| Crystal | Space group | Case | Functional | Remark | Volume [Å³/atom] | lab value |
|---|---|---|---|---|---|---|
| SnSi3C4 | P-43m | -1% uniaxial strain along [111] | DFT-PBEsol | - | 11.5 | - |
| Ag4VO4 | I-4 | +0.5% biaxial strain in the (100) plane | DFT-PBE | - | 15.6 | - |
| CsCl-type tin antimonide | - | - | SevenNet-0 (machine-learned potential) | - | 27.7 | SnSb (Fm-3m): volume 28.79 Å³/atom (diffraction) |
| tetrachlorostannane | #13 | +0.8% equibiaxial strain in (001) | SevenNet-l3i5+D3(BJ) (machine-learned potential) | - | 27.6 | - |
| Cd2SSe | P4/mmm | at 4 GPa | DFT-PBE | - | 21.0 | - |
| KLiTa2O6 | #146 | -1.5% equibiaxial strain in (0001) | DFT-PBEsol | - | 12.0 | - |
| GeSi3O8 | #5 | - | DFT (LDA) | - | 12.2 | - |
| Ti3V3Al2C4 | #164 | - | DFT (LDA) | - | 11.3 | - |
| In4SbAs2P | P-42m | -2% biaxial strain in the (110) plane | GFN1-xTB (tight binding) | - | 27.4 | - |
| CoNi4Si10 | #71 | -1.2% equibiaxial strain in (001) | GFN1-xTB (tight binding) | - | 14.5 | - |
| rock-salt RbI | Fm-3m | - | PET-OMAD-S (machine-learned potential) | - | 48.5 | volume 49.21 Å³/atom (diffraction) |
| Sn3C2Ge | #186 | - | DFT (LDA) | - | 18.7 | - |
| TiSnO4 | #186 | - | MACE-MPA-0+D3(BJ) (machine-learned potential) | - | 27.2 | - |
| c-boron monoarsenide | - | - | PET-OMat-S (machine-learned potential) | - | 14.0 | volume 13.63 Å³/atom (diffraction) |
| NbZrCN | #123 | under 12 GPa | PET-OMat-S (machine-learned potential) | - | 11.3 | - |
| InGaPSb | #25 | - | DFT-PBEsol | - | 26.8 | - |
| delta-Sb2Te | - | - | PET-OMat-S (machine-learned potential) | - | 33.6 | - |
| cubic perovskite lead metastannate | #221 | - | DFT-PBEsol | - | 13.5 | PbSnO3 (Fd-3m): volume 15.39 Å³/atom (diffraction) |
| Fe2Mo | #194 | +3% equibiaxial strain in (10-10) | DFT-PBEsol | doubtful | 12.2 | - |
| W3MoS8 | Imm2 | +2% uniaxial strain along [100] | PBE+D3(BJ) | - | 17.6 | - |
| Ca3CdO4 | #65 | -1% [100] uniaxial strain | DFT-r2SCAN | - | 13.6 | - |
| Pb2SiN2Cl2 | #12 | under 2 GPa | DFT-PBE | - | 20.7 | - |
| AsInS2Te | Imm2 | - | DFT-PBE | - | 31.5 | - |
| Bi3AlO6 | #146 | - | PET-OMAD-S+D3(BJ) (machine-learned potential) | - | 13.6 | - |
| wurtzite copper monochloride | - | +0.8% [1-100] uniaxial strain | RPBE | - | 21.5 | unstrained CuCl (P63mc): volume 21.25 Å³/atom (diffraction) |
| TaNbP2 | #44 | - | PET-MAD-S 1.6 (machine-learned potential) | - | 15.8 | - |
| Mg4SeTe3 | #121 | - | MACE-MPA-0 (machine-learned potential) | - | 32.2 | - |
| Si2GeSn | #115 | -2.4% equibiaxial strain in (001) | PET-OMat-S (machine-learned potential) | - | 24.2 | - |
| Hf5CuSn3 | #193 | +2.4% [0001] uniaxial strain | PET-MAD-S 1.6 (machine-learned potential) | - | 20.6 | - |
| A15 Ta3Sn | - | +2.4% equibiaxial strain in (001) | DFT-PBEsol | - | 18.8 | unstrained Ta3Sn (Pm-3n): volume 18.36 Å³/atom (diffraction) |
| Ag6O2ClI | P4/mmm | - | MACE-MPA-0 (machine-learned potential) | - | 19.1 | - |
| cuprite-type disilver oxide | - | -0.8% equibiaxial strain in (001) | DFT (LDA) | - | 17.0 | unstrained Ag2O (Pn-3m): volume 17.98 Å³/atom (diffraction) |